Computed values

In the lab, unstrained HfO2 (monoclinic, P21/c) shows a smallest direct gap of 5.61 eV (powder, 300 K, diffuse reflectance). Calculations on ferroelectric orthorhombic hafnium oxide (ε_biax = +3% in the (001) plane, all other strains zero) with GGA-PBE yield a computed minimum direct energy gap of 4.669 eV. With LDA, we obtain for magnesium nickel sulfide (MgNiS2) (space group Fd-3m) an enthalpy of formation of -0.83 eV per atom. Calculations on lutetium bismuth aluminum oxide (LuBiAl2O6) (space group R3) (ε_biax = -1.2% in the (0001) plane) with mBJ yield an orientationally averaged effective hole mass (harmonic average) of 1.721 m_0. Calculations on niobium tungsten vanadium oxide (NbWV2O8) (space group P2/m) with GGA-PBEsol yield a computed bandgap energy of 0.00 eV. Calculations on Ta2Se5 (space group Cmmm) with GGA-PBEsol yield an enthalpy of formation of -0.36 eV per atom. With GGA-PBEsol, we obtain for Ir3Pt intermetallic (space group Pm-3m) a mass per unit volume of 22.43 g/cm^3, a ⟨d_NN⟩ of 2.723 angstrom, a lattice constant a of 3.851 angstrom and a mean distance d_avg of the 12 nearest atoms from the Ir site of 2.723 angstrom. Calculations on scandium indium aluminum nitride (ScInAl2N4) (space group P2/m) (ε_biax = +2% in the (001) plane) with GGA-PBE yield an average volume per atom of 10.7 Å^3/atom. With PW91, we obtain for PbFCl-type LaOI (space group P4/nmm) an electron band mass of 1.07 m_0.